In$_3$AlN$_4$ [Pm], -1% uniaxial strain along [100] | PBE0@PBE | computed smallest direct gap: 2.029 eV
α-W2C [P-3m1] | DFT (PBEsol) | density of states within about 0.2 eV of the Fermi level: 0.466 states/eV per atom | mean Fermi velocity: 6.903 10⁵ m/s | energy relative to the P-31m structure: 58.84 meV/atom
In$_2$YAlN$_4$ [Ama2] | r2SCAN meta-GGA | energy relative to the I-4 order: 12.31 meV/atom
MgZnSc$_4$O$_8$ [F$\bar{4}$3m], +1.2% uniaxial strain along [001] | DFT (PBEsol) | hole mass (harmonic mean over directions): 1.060 m_e | energy relative to the unstrained cell: 0.763 meV/atom | uniaxial stress, positive in tension: 1.878 GPa
Hf5SiN8 [F-43m] | revPBE | formation energy: -1.28 eV per atom
orthorhombic MgGeN$_2$, +2% biaxial strain in the (001) plane | DFT (PBEsol) | hole mass (harmonic mean over directions): 0.540 m_e | energy relative to the unstrained cell: 9.063 meV/atom | mean in-plane stress, positive in tension: 6.157 GPa
Nb$_6$AlAs [Pm$\bar{3}$] | DFT (PBEsol) | density of states within about 0.2 eV of the Fermi level: 1.190 states/eV per atom
SiGe [P$\bar{3}$m1], +1.5% biaxial strain in the (0001) plane | HSE06 hybrid DFT | computed smallest direct gap: 0.632 eV
W$_3$Hf$_5$Si$_6$Ge$_2$ [Pmm2], +1.2% uniaxial strain along [010] | DFT (PBEsol) | computed band gap: 0.00 eV
Na$_2$Li$_2$TeSe [R3m] | DFT (PBEsol) | density: 2.984 g/cm³ | mean distance to the nearest neighbour: 2.816 Å | lattice constant a: 4.722 Å | lattice constant c: 23.04 Å | mean distance from the Te site to its 8 nearest neighbours: 2.946 Å
Al, at 4 GPa | DFT (PBEsol) | volume: 15.5 Å³ per atom; vs observed: Al (Fm-3m) at ambient pressure: volume 16.41 Å³/atom (diffraction)
Zr3SnO8 [Immm] | HSE06 hybrid DFT | computed band gap: 4.24 eV